Calculated properties

## beta-NaN₃
PBEsol+D3(BJ) results
remark: doubtful: it includes the strain energy of another functional's geometry
heat of formation: -0.21 eV atom⁻¹
lab value: formation enthalpy 21 kJ/mol

## rock-salt CaO (space group Fm-3m), +1.5% uniaxial strain along [001]
PET-MAD-S 1.6+D3(BJ) (machine-learned potential) results
volume per atom: 13.7 Å³ per atom
lab value: unstrained CaO (Fm-3m): volume 13.97 Å³/atom (293 K, diffraction)